Simulation summary

Task: estimate the DFT-PBEsol result for Au2MgGeS4 [I-42m].
Answer: cell volume per atom 21.6 Å3/atom

Q: What does WC give for V2S5 [I4/mmm]?
A: The cell volume per atom is 28.5 Å3/atom.

Q: What does EAM (force field) give for NiFe [R-3m]?
A: The cell volume per atom is 10.6 Å3/atom.
As measured, NiFe (P4/mmm) has a volume of 11.49 Å³/atom (diffraction).

Q: What does SevenNet-0 (machine-learned potential) give for ZnLaYO4 [I4mm]?
A: The cell volume per atom is 13.5 Å3/atom.

Q: What does DFT (LDA) give for Ta3Mo5 [Pmmm]?
A: The cell volume per atom is 15.8 Å3/atom.

Task: estimate the CHGNet 0.3.0 (machine-learned potential) result for BiSbSTe2 [Pm] (under biaxial strain of +2.25% in the (001) plane) (remark: doubtful: it relaxed to a cell whose proportions differ from the given one's by over 8%).
Answer: cell volume per atom 36.4 Å3/atom

Q: What does PBE+D3(BJ) give for GaB3N2Sb2 [Cm]?
A: The cell volume per atom is 14.9 Å3/atom.

Q: What does DFT-PBE give for La2FeAlO6 [I4/m] (under biaxial strain of -3% in the (110) plane) (remark: doubtful: the cells may be in different spin or electronic states, so their differences needn't come from the stated change)?
A: The cell volume per atom is 10.9 Å3/atom.